Within vdW-DF-C09, BaAu2Ga2 (space group I4/mmm, no. 139) (+0.75% uniaxial deformation along [001]) is found to have a computed band gap of 0.00 eV.
Lu2C3N6 (space group R32) (+0.75% biaxial strain in the (10-10) plane) was studied in HSE06, where its computed band gap equals 4.91 eV.
Within LDA, GeIn4STe6 (space group P-3m1, no. 164) is found to have a computed band gap of 0.00 eV.
Within MS-B86bl, NaAlSe2 (space group R-3m, no. 166) is found to have a computed band gap of 2.09 eV.
Within HSE06, SnSi4Ge3C2 (space group Imm2, no. 44) is found to have a computed band gap of 0.00 eV.
InAlMo2O8 (space group P-3m1) was studied in BLYP, where its computed band gap equals 3.60 eV.
Sr2YAgSe4 (space group P2/m, no. 10) was studied in HSE06, where its computed band gap equals 1.64 eV.
Within HSE06, GaAlN2 (space group Pmn2_1, no. 31) (ε_biax = -4.5% in the (001) plane, all other strains zero) is found to have a computed band gap of 4.76 eV.
Ba2Ag5SbSe5S (space group Cm, no. 8) was studied in HSE06, where its computed band gap equals 1.45 eV.
Within HSE06, Cu2GeS2Te (space group Imm2, no. 44) (ε = +2% along [010], all other strain components zero) is found to have a computed band gap of 1.12 eV.
Mg5ZnO6 (space group P-6m2) (at 4 GPa) was studied in PBEsol0, where its computed band gap equals 5.14 eV.
In experiments on LuPO4 (I41/amd), the optical gap is 8.6 eV (host exciton creation energy). LuPO4 (space group P4/nbm, no. 125) was studied in HSE06, where its computed band gap equals 6.35 eV.